Q: What does PBEsol give for La2Rh3Ge (R-3m, no. 166)?
A: The bulk modulus B is 137 GPa.

Q: What does r²SCAN+U give for Fe3O4 (ferroferric oxide) (Cmcm, no. 63)?
A: The bulk modulus B is 197 GPa.
Experimentally, Fe3O4 (spinel, Fd-3m) has a bulk modulus of 187 GPa (298 K, isothermal, second-order Birch-Murnaghan fit, high-pressure X-ray diffraction).

Q: What does r²SCAN+U+rVV10 give for Cr2SiO4 (chromium(II) orthosilicate) (Fddd, no. 70)?
A: The bulk modulus B is 127 GPa.
Experimentally, Cr2SiO4 (Fddd) has a bulk modulus of 93.7 GPa (single crystal, high-pressure single-crystal X-ray diffraction to 9.22 GPa).

Q: What does r2SCAN give for Fe4AlGeO8 (P213, no. 198)?
A: The bulk modulus B is 198 GPa.